When the Sc-Cd-Ag compound Sc8CdAg3 in C2/m is calculated with MACE-MPA-0 (machine-learned potential), the Hill shear modulus is 26.45 GPa, the polycrystalline Young's modulus (Hill) is 68.23 GPa, the ω_max(Γ) of the simulation cell is 187.8 cm^-1, the alloy formation enthalpy from the I4/mmm parent compounds Sc2Cd and Sc2Ag is 6.070 meV atom⁻¹, the ν (Hill average) is 0.290 and the vL (polycrystal) is 4.286 km/s.

When cesium strontium tin sulfide (Cs2SrSn2S4) in C2/m is calculated with DFT (LDA), the Hill shear modulus is 13.01 GPa, the polycrystalline Young's modulus (Hill) is 33.99 GPa, the ν (Hill average) is 0.306, the vL (polycrystal) is 3.241 km/s and the S-wave velocity of the polycrystalline material is 1.713 km/s.

Measurements on InSb (F-43m) find a shear modulus of 23 GPa (isotropic average), a Young's modulus of 61.9 GPa (zincblende, isotropic polycrystal average), a C11 of 67.2 GPa (single crystal, 298 K, adiabatic), a C12 of 36.7 GPa (ZnS type, single crystal, adiabatic), a C44 of 30.2 GPa (ZnS type, single crystal, adiabatic) and a Poisson's ratio of 0.298 (isotropic average of measured elastic constants). When indium(III) antimonide-I is calculated with MACE-MPA-0 (machine-learned potential), the Hill shear modulus is 16.91 GPa, the polycrystalline Young's modulus (Hill) is 44.48 GPa, the elastic constant C11 is 52.42 GPa, the elastic constant C12 is 34.06 GPa, the elastic constant C44 is 25.43 GPa and the ν (Hill average) is 0.316.

We ran DFT (PBEsol) on Ag1 Cl5 F1 Fr1 Sn1 in P1 and found that its Hill shear modulus is 4.17 GPa, its polycrystalline Young's modulus (Hill) is 11.11 GPa, its ω_max(Γ) of the simulation cell is 488.4 cm^-1, its alloy formation enthalpy from the P312 parent compounds FrAgSnF6 and FrAgSnCl6 is -16.51 meV atom⁻¹, its ν (Hill average) is 0.331 and its vL (polycrystal) is 2.073 km/s.

We ran PET-MAD-S 1.6 (machine-learned potential) on the Pd-Cu-Sn compound PdCuSn in I4/mmm and found that its Hill shear modulus is 34.63 GPa, its polycrystalline Young's modulus (Hill) is 94.07 GPa, its elastic constant C11 is 138.6 GPa, its elastic constant C12 is 89.76 GPa, its elastic constant C13 is 96.38 GPa and its elastic constant C33 is 154.7 GPa.

When Lu2 S1 Se1 in P4/mmm is calculated with PET-MAD-S 1.6 (machine-learned potential), the Hill shear modulus is 43.16 GPa, the polycrystalline Young's modulus (Hill) is 112.4 GPa, the alloy formation enthalpy from the Fm-3m parent compounds LuS and LuSe is 31.95 meV atom⁻¹ and the ν (Hill average) is 0.302.

When the Au-Ag-Zn compound AuAg6Zn2 in C2/m is calculated with DFT (PBEsol), the Hill shear modulus is 23.26 GPa, the polycrystalline Young's modulus (Hill) is 65.57 GPa, the ν (Hill average) is 0.409, the vL (polycrystal) is 3.678 km/s, the S-wave velocity of the polycrystalline material is 1.441 km/s and the Debye characteristic temperature from elastic data is 192.8 K.

When the Co-Ru-Ni-Cu compound Co3Ru3Ni2Cu6 in Amm2 is calculated with SevenNet-0 (machine-learned potential) (remark: doubtful: it relaxed to a cell whose proportions differ from the given one's by over 8%), the Hill shear modulus is 29.80 GPa, the polycrystalline Young's modulus (Hill) is 84.19 GPa, the ω_max(Γ) of the simulation cell is 235.3 cm^-1, the alloy formation enthalpy from the I4mm parent compounds Co3NiCu3 and Ru3NiCu3 is 23.86 meV atom⁻¹, the ν (Hill average) is 0.412 and the vL (polycrystal) is 4.572 km/s.

When Sc2Se2Te in Immm is calculated with HISS, the Hill shear modulus is 31.16 GPa, the polycrystalline Young's modulus (Hill) is 77.12 GPa, the ν (Hill average) is 0.237, the vL (polycrystal) is 4.427 km/s, the S-wave velocity of the polycrystalline material is 2.598 km/s and the Debye characteristic temperature from elastic data is 285.8 K.

When silver gold copper fluoride (AgAuCu2F12) in C2 is calculated with SevenNet-l3i5 (machine-learned potential), the Hill shear modulus is 18.45 GPa, the polycrystalline Young's modulus (Hill) is 48.78 GPa, the ω_max(Γ) of the simulation cell is 482.9 cm^-1, the alloy formation enthalpy from the P312 parent compounds AgCuF6 and AuCuF6 is -9.860 meV atom⁻¹, the ν (Hill average) is 0.322 and the vL (polycrystal) is 3.645 km/s.

When ScAgS2 in P3m1 is calculated with DFT (PBEsol), the Hill shear modulus is 21.68 GPa, the polycrystalline Young's modulus (Hill) is 59.64 GPa, the elastic constant C11 is 115.0 GPa, the elastic constant C12 is 53.79 GPa, the elastic constant C13 is 64.84 GPa and the elastic constant C33 is 126.1 GPa.

We ran PET-MAD-S 1.6 (machine-learned potential) on Y3AlN in Cmcm and found that its Hill shear modulus is 49.32 GPa, its polycrystalline Young's modulus (Hill) is 119.4 GPa, its ν (Hill average) is 0.211, its vL (polycrystal) is 5.404 km/s, its S-wave velocity of the polycrystalline material is 3.272 km/s and its Debye characteristic temperature from elastic data is 383.2 K.

When barium strontium tantalum oxide (Ba4SrTa4O15) in P-3m1 is calculated with SevenNet-l3i5 (machine-learned potential), the Hill shear modulus is 55.84 GPa, the polycrystalline Young's modulus (Hill) is 144.3 GPa, the elastic constant C11 is 219.6 GPa, the elastic constant C12 is 78.66 GPa, the elastic constant C13 is 70.23 GPa and the elastic constant C33 is 173.5 GPa.

We ran PET-MAD-S 1.6 (machine-learned potential) on N2 Te3 Y4 in C2/m and found that its Hill shear modulus is 31.42 GPa, its polycrystalline Young's modulus (Hill) is 79.34 GPa, its ν (Hill average) is 0.263, its vL (polycrystal) is 4.258 km/s, its S-wave velocity of the polycrystalline material is 2.417 km/s and its Debye characteristic temperature from elastic data is 269.1 K.

When Ag2CuAl2 in Imm2 is calculated with EAM (force field) (remark: doubtful: it relaxed to a cell whose proportions differ from the given one's by over 8%), the Hill shear modulus is 36.59 GPa, the polycrystalline Young's modulus (Hill) is 99.44 GPa, the ν (Hill average) is 0.359, the vL (polycrystal) is 4.888 km/s, the S-wave velocity of the polycrystalline material is 2.293 km/s and the Debye characteristic temperature from elastic data is 305.6 K.

We ran DFT (LDA) on As1 Sn3 Te2 in I4/mmm and found that its Hill shear modulus is 21.92 GPa, its polycrystalline Young's modulus (Hill) is 57.81 GPa, its elastic constant C11 is 88.52 GPa, its elastic constant C12 is 63.81 GPa, its elastic constant C13 is 19.52 GPa and its elastic constant C33 is 99.95 GPa.